Ni5CoS8 [F-43m, #216]; r²SCAN; maximum magnetic moment on an individual atom: 1.81 μB; μ0M: 0.03 T; absolute spin polarisation at the Fermi level: 52 %; energy of the lowest non-ferromagnetic order relative to the ferromagnetic state: 40 meV per magnetic atom
TaMo2O6 (110) [P4_2/mnm, #136]; r²SCAN; E_surf: 1.20 J/m2
L12 ZrIr3; r²SCAN; heat of formation: -0.80 eV/atom
ScCu2Si2 (102) [I4/mmm, #139]; r²SCAN; WF: 3.93 eV
Mo2N (100) [I4_1/amd, #141]; r²SCAN; E_surf: 2.02 J/m2
NaCu2NbS4 [Ama2, #40]; r²SCANh; atomic volume: 24.0 A^3/atom [experiment: volume 23.76 Å³/atom (293 K, diffraction)]
GeSeS [I2_12_12_1, #24]; r²SCAN; G: 15 GPa; Young modulus: 36 GPa
LiSiBO4 [I-4, #82]; r²SCANh; heat of formation: -2.80 eV/atom
Bi4Ta2O11 [P-1, #2]; r²SCAN; heat of formation: -2.10 eV/atom
V3C2 [Immm]; r²SCAN; mass per unit volume: 5.65 g cm⁻³; formation energy with respect to competing phases: 29 meV/atom; energy of cohesion: 6.44 eV/atom; electronic density of states at the Fermi level N(EF): 0.35 per eV per atom
Fe2N [P-1, #2]; r²SCAN; heat of formation: -0.02 eV/atom [experiment: Fe2N (orthorhombic, Pbcn): formation enthalpy -0.0131 eV/atom (298 K)]
Zr2N2Se (0001) [P6_3/mmc, #194]; r²SCAN; ionisation energy: 6.29 eV